Computed values

Experimentally, V2O3 (R-3c) has a volume of 9.91 Å³/atom (diffraction). corundum-type V2O3 (R-3c) was studied in PBEsol (remark: doubtful), where its average volume per atom equals 9.4 A^3/atom.

Hg4 S1 Se1 Te2 (#40) was studied in r2SCAN, where its ΔE vs. I-42m order equals -5.098 meV/atom.

Experiment gives unstrained SnSe (orthorhombic, Pnma) a hole mass of 0.15 m_e (density-of-states). Within GAM, α-tin selenide (#62) (shear strain of +3.6% between the [100] and [010] directions) is found to have a direction-averaged hole mass m_h (harmonic mean) of 0.313 m0 and a median of the energy distribution of optical transitions of 2.805 eV.

Within r2SCAN, Bi1 Hg1 Na1 Sr1 (#216) ((001) biaxial strain, ε = -1.5%) is found to have an average volume per atom of 30.1 A^3/atom.

Within PBEsol, Ag2Cr3NbS8 (R-3m) (spins up-up-down) is found to have a mean NN distance of 2.393 Å.

Co2 Cu3 W3 (#189) was studied in MACE-MPA-0 (machine-learned potential), where its ΔH_f equals 0.25 eV per atom.

Within r²SCAN+D3(BJ), B2Br3I3 (Pm) is found to have an average volume per atom of 35.5 A^3/atom.

Within WC, Al1 C1 Ni2 Ru1 (#123) is found to have an electronic density of states near the Fermi level (within about 0.2 eV) of 0.501 states/eV per atom.